DFT results

Compound & Symmetry & System & Theory & Remark & Result & experimental value \\
\hline
ordered CsBaCl₁.₅Br₁.₅ & #115 & - & MACE-MPA-0 (machine-learned potential) & - & lowest optical phonon at the zone centre (negative if imaginary) -31.32 cm⁻¹ & - \\
YCu & #221 & - & optB86b-vdW & - & density of states within about 0.2 eV of the Fermi level 0.591 states/eV per atom; mean Fermi velocity 5.794 10⁵ m/s & - \\
L12 Fe₃Ni & - & uniaxial strain ε = -1% along [001] & WC & - & magnetic moment 1.42 μB/atom & - \\
rock salt rubidium fluoride & #225 & - & DFT (r2SCAN) & - & calculated band gap 6.37 eV & band gap = 10.0 eV (approximate value) \\
ordered Hf₀.₅Zr₁.₅MoN₃ & #164 & (112̄0) plane strained biaxially by +1% & DFT-PBE & - & density of states within about 0.4 eV of the Fermi level 0.416 states/eV per atom & - \\
InAl₂P₃ & #25 & uniaxial strain ε = +3% along [010] & DFT (r2SCAN) & - & longest distance from P to its first shell of neighbours 2.561 Å; mean transverse strain -0.799 % & - \\
ordered Mg₀.₃₇₅Cd₀.₂₅Zn₀.₃₇₅Se & #35 & - & DFT (r2SCAN) & - & lattice constant a 8.305 Å; lattice constant b 8.307 Å; lattice constant c 11.81 Å; density 4.589 g/cm³; mean distance to the nearest neighbour 2.521 Å & - \\
AlIn₅N₆ & #8 & - & DFT-PBE & - & mean distance from the Al site to its 4 nearest neighbours 1.937 Å & - \\
LiCuZrS3 & Cmcm & +1.5% biaxial strain in the (001) plane & DFT-PBEsol & - & calculated band gap 0.53 eV & - \\
YScAlN₃ & #44 & uniaxial strain ε = +2.4% along [001] & DFT (LDA) & - & energy relative to the unstrained cell 7.295 meV/atom; uniaxial stress, positive in tension 8.650 GPa & - \\
ZnCNi₃ & #221 & - & DFT-PBEsol & - & formation energy -0.10 eV/atom & - \\
Co₂Ni₃Si₁₀ & #71 & - & DFT-PBEsol & - & density of states within about 0.4 eV of the Fermi level 0.178 states/eV per atom & - \\
ordered Ge₀.₇₅Si₀.₂₅O₂ & #148 & uniaxial strain ε = -1.6% along [11̄00] & MACE-MPA-0 (machine-learned potential) & - & volume 8.6 Å³/atom & - \\
ordered ReS₀.₅Se₀.₅Te & #156 & - & DFT (r2SCAN) & - & density of states within about 0.2 eV of the Fermi level 0.747 states/eV per atom & - \\
Sr3Ru2S7 & C2/m & at 1 GPa & DFT (LDA) & - & density of states within about 0.4 eV of the Fermi level 0.519 states/eV per atom & - \\
WTa₃O₈ & #47 & uniaxial strain ε = -0.8% along [100] & DFT-PBE & - & density of states within about 0.4 eV of the Fermi level 0.425 states/eV per atom; energy relative to the unstrained cell 0.759 meV/atom; uniaxial stress, positive in tension -2.503 GPa & - \\
indium oxyfluoride (InOF) & #70 & +1.5% biaxial strain parallel to (010), zero out-of-plane strain & PET-OMat-S (machine-learned potential) & - & energy relative to the unstrained cell 5.079 meV/atom; mean in-plane stress, positive in tension 3.979 GPa & - \\
rock salt zirconium carbide & - & P = 10 GPa & DFT-PBEsol & - & lattice constant a 4.611 Å; density 6.994 g/cm³; mean distance to the nearest neighbour 2.306 Å; shortest distance from C to its first shell of neighbours 2.306 Å; longest distance from C to its first shell of neighbours 2.306 Å; change in volume -3.842 % & ZrC (Fm-3m) at ambient pressure: density = 6.7 g/cm³ (theoretical density); ZrC (NaCl type, Fm-3m) at ambient pressure: a = 4.687 Å \\
ordered W₀.₂₅Mo₀.₇₅Te₂ & #44 & P = 3 GPa & rev-vdW-DF2 & - & volume 23.8 Å³/atom & - \\
Sr₂OCl₂ & #65 & - & SevenNet-0+D3(BJ) (machine-learned potential) & - & volume 23.7 Å³/atom & - \\
SbB₃N₄ & #187 & - & DFT (LDA) & - & formation energy 0.90 eV/atom & - \\
In₆Ga₆TeS₂Se₉ & #157 & (0001) plane strained biaxially by +1.2% & PBE+D3(BJ) & - & lattice constant a 6.804 Å; lattice constant c 16.47 Å; density 5.054 g/cm³; mean distance to the nearest neighbour 2.564 Å; shortest distance from In to its first shell of neighbours 2.527 Å; longest distance from In to its first shell of neighbours 2.805 Å & - \\
ordered Zr₀.₂₅Ti₀.₇₅Si & #25 & - & DFT-PBE & - & density of states within about 0.2 eV of the Fermi level 0.475 states/eV per atom & - \\
Hf2W3N5 & R-3m & - & DFT-PBE & - & calculated band gap 0.00 eV & - \\
fluorite-type lutetium dihydride & #225 & (111) plane strained biaxially by +1% & DFT-PBE & without LO-TO splitting & highest zone-center phonon 1169 cm-1 & unstrained LuH2 (Fm-3m): highest zone-centre phonon = 1200 cm⁻¹ (powder, Raman spectroscopy) \\
copper gallium oxide (CuGaO₂) & #107 & P = 12 GPa & PBE+D3(BJ) & - & volume 11.0 Å³/atom & CuGaO2 (R-3m) at ambient pressure: volume = 11.32 Å³/atom (diffraction) \\
BiSb₅Te₉ & - & free-standing 2D crystal, uniaxial strain ε_yy = -2%, y in-plane and ⊥ shortest lattice vector & HSE06@PBE & - & calculated band gap 1.10 eV & - \\
awaruite (Ni₃Fe) & - & - & DFT (r2SCAN) & - & volume 10.8 Å³/atom & volume = 11.14 Å³/atom (diffraction) \\
WVS₂Te₂ & #156 & - & r²SCAN+rVV10 & - & magnetic moment 0.15 μB/atom & - \\
β-cadmium indium selenide & #82 & - & DFT (r2SCAN) & - & bulk modulus 30 GPa & - \\
Heusler Co₂MnGa & - & - & PET-OMat-S (machine-learned potential) & - & longitudinal speed of sound in a polycrystal 6.156 km/s; transverse speed of sound in a polycrystal 3.402 km/s; elastic Debye temperature 499.6 K & Debye temperature = 360 K (L21 full Heusler, single crystal, calorimetric, specific heat) \\
CuNi4AlSe8 & F-43m & - & DFT (LDA) & - & density of states within about 0.4 eV of the Fermi level 0.629 states/eV per atom & - \\